Simulation summary

r2SCAN+rVV10 predicts that Cd substituting for Al in ScCr2AlS6 (space group R3) (1 in 4) has a total magnetic moment per cell of 23 μ_B and a highest spin magnetic moment among all atomic sites of 2.865 μ_B.
optB86b-vdW predicts that the (001) surface of Sn2HgBi2 (space group P-1) (5.7 Å film) (remark: doubtful) has a D(E) averaged from about 0.2 eV below to about 0.2 eV above E_F of 0.720 states/eV per atom.
PET-MAD-S 1.6 (machine-learned potential) predicts that Sn2AsTe (space group R3m, rhombohedral) has a V/N of 29.3 Å³/atom.
BEEF-vdW predicts that CaZn2Si2 (calcium zinc silicide) (space group I4/mmm, tetragonal) has a D(E) averaged from about 0.4 eV below to about 0.4 eV above E_F of 0.226 states/eV per atom.
HSE gives the (11-20) surface of Pt-Cu-In compound Pt2CuIn4 (space group R-3m, rhombohedral) (4.3 Å thin film) a D(E) averaged from about 0.2 eV below to about 0.2 eV above E_F of 0.468 states/eV per atom.
HSE predicts that a neutral Pt vacancy (next to 3 Ga, 4 Pt and 4 Y) in Y-Pt-Pd-Ga compound Y2Pt3PdGa2 (space group P3m1, trigonal) (32-atom cell, μ_i = μ_i(pure element)) (remark: doubtful: it includes the strain energy of another functional's geometry) has a defect formation enthalpy ΔH_f of 1.89 eV.
LDA gives Sc8FeCu2 (space group C2/m) a D(E) averaged from about 0.4 eV below to about 0.4 eV above E_F of 0.912 states/eV per atom.
r²SCAN gives the Sr-In-Al compound Sr2In2Al (space group C2/m, monoclinic) a lattice parameter a of 11.99 Å, a b of 4.840 Å, a unit-cell parameter c of 12.04 Å, a ρ_calc of 4.648 g cm⁻³, a nearest-neighbor distance averaged over all atoms of 3.084 Å and a β (conventional cell) of 118.0 degrees.
r2SCAN+SOC predicts that Co substituting for Rh (site 2 of 2) in BaRh2Si2 (space group P21/c) (12.5% Co) has a D(E) averaged from about 0.4 eV below to about 0.4 eV above E_F of 0.322 states/eV per atom.
HSE predicts that the (110) surface of Mg2ZnN2 (magnesium zinc nitride) (space group I4/mmm, tetragonal) (8.8 Å thin film) has a nearest-neighbor distance averaged over all atoms of 1.955 Å, a slab thickness between the outermost nuclei of 7.103 Å and a closest atom–atom distance of 1.834 Å.
LDA predicts that ScSi2TaO8 (space group I-4m2, tetragonal) (remark: doubtful: it includes the strain energy of another functional's geometry) has a formation enthalpy of -3.31 eV/atom.
r2SCAN+rVV10 predicts that the (110) surface of TaRuCoZn (space group F-43m) (8.5 Å film) has a D(E) averaged from about 0.2 eV below to about 0.2 eV above E_F of 0.613 states/eV per atom.
LDA predicts that the (010) surface of Pb3SnS4 (lead tin sulfide) (space group P2_1/m, monoclinic) (4.1 Å thin film) has an electron affinity (EA) of 3.60 eV.
GGA-PBEsol predicts that the Ti-Co-Ni compound TiCoNi6 (space group P4/mmm, tetragonal) has a lattice parameter a of 4.968 Å, a unit-cell parameter c of 3.514 Å, a ρ_calc of 8.787 g cm⁻³, a nearest-neighbor distance averaged over all atoms of 2.454 Å and an average distance d_avg from Ti to the 12 nearest atoms of 2.502 Å.
r2SCAN+rVV10 gives CsCl-type FeAl a D(E) averaged from about 0.4 eV below to about 0.4 eV above E_F of 1.025 states/eV per atom, a near-E_F spin polarization of -78.77 % and a highest spin magnetic moment among all atomic sites of 0.814 μ_B. When it is measured, the ordered moment is 0 μB (for Fe).
r²SCAN predicts that a Sn atom occupying a Si lattice site in ordered Ge0.75Si0.25C (space group Pm, monoclinic) (1 out of 4) has a D(E) averaged from about 0.4 eV below to about 0.4 eV above E_F of 0.233 states/eV per atom.
HISS predicts that ordered In0.8Ga0.2As0.2Sb0.8 (space group Imm2, orthorhombic) has a calculated smallest valence-to-conduction band gap at the same k-point of 0.420 eV and a reciprocal of the direction-averaged inverse hole effective mass of 0.070 m0.
GGA-PBEsol predicts that Mg2PbSnTe4 (space group P2/m) has a formation enthalpy of -0.56 eV/atom.
r²SCAN gives a neutral Ba vacancy in Ba2WAlO6 (barium tungsten aluminum oxide) (space group I4/mmm, tetragonal) (30 atoms per supercell) a D(E) averaged from about 0.4 eV below to about 0.4 eV above E_F of 0.345 states/eV per atom.
v2-sregTM predicts that a sheet of SbAt3 (space group R-3) (3 layers) has an electron affinity (EA) of 4.15 eV.
r²SCAN gives Ba4In2O (barium indium oxide) (space group I4_1/amd, tetragonal) a lattice parameter a of 5.515 Å, a unit-cell parameter c of 30.79 Å, a ρ_calc of 5.640 g cm⁻³, a nearest-neighbor distance averaged over all atoms of 2.961 Å and a closest atom–atom distance of 2.677 Å.
MS-PBEl gives a neutral O interstitial in In2Al3P2Sb3 (space group Cm) (30-atom cell, from the pure elements) (remark: doubtful: it includes the strain energy of another functional's geometry) a defect formation enthalpy ΔH_f of -2.92 eV.
TM predicts that a neutral Ga vacancy (7-fold site) in Sr-Ag-Ga compound Sr3Ag2Ga7 (space group C2/m, monoclinic) (36 atoms per supercell) has a D(E) averaged from about 0.4 eV below to about 0.4 eV above E_F of 0.410 states/eV per atom.
PBEsol+DMFT gives LaRhPF (space group P4/nmm) a largest screened d-shell local moment in the paramagnetic phase of 0.091 μ_B and a largest instantaneous d-electron local moment of 1.216 μ_B.
r²SCAN predicts that a Ta atom occupying a Hf lattice site (site 2 of 2) in Hf2ZrVN4 (hafnium zirconium vanadium nitride) (space group R3m, rhombohedral) (1 out of 8) (remark: doubtful: the cells may differ in a second way, such as a distortion that only some of them made, so their differences needn't come from the stated change) has a D(E) averaged from about 0.4 eV below to about 0.4 eV above E_F of 0.354 states/eV per atom.
r²SCAN predicts that the (100) surface of Hf-Pt-Pd compound HfPtPd2 (space group I4/mmm, tetragonal) (5.9 Å thin film) has a nearest-neighbor distance averaged over all atoms of 2.735 Å, a slab thickness between the outermost nuclei of 3.975 Å and a closest atom–atom distance of 2.708 Å.
r²SCAN predicts that PdAgO2 (palladium silver oxide) (space group C2/m, monoclinic) has a calculated maximum gap around the Fermi energy of 0.387 eV and a calculated energy gap between occupied and unoccupied states of 0.387 eV.
r2SCAN+D3(BJ)-ATM predicts that a neutral Zn-on-Rh antisite defect (4-fold site) in La2Rh3ZnGe4 (lanthanum rhodium zinc germanide) (space group P-4m2, tetragonal) (30-atom cell, μ_i = μ_i(pure element)) (remark: doubtful: it includes the strain energy of another functional's geometry) has a defect formation enthalpy ΔH_f of 0.27 eV.
r²SCAN predicts that Sc6Sn2Si (scandium tin silicide) (space group P-62m, hexagonal) has a V/N of 22.5 Å³/atom.
r2SCAN+SOC gives Zr2N (zirconium nitride) (space group I4_1/amd, tetragonal) a V/N of 16.4 Å³/atom.
HSE predicts that the (10-10) surface of MgHfAs2 (space group R-3m) (5.5 Å film) (remark: doubtful: the k-mesh, or the interpolation on it, may be too coarse) has a VBM depth below vacuum of 4.33 eV.
HSE predicts that a Rh atom occupying an Au lattice site in B11 TiAu (1 out of 16) has a substitution energy E_sub of -0.34 eV.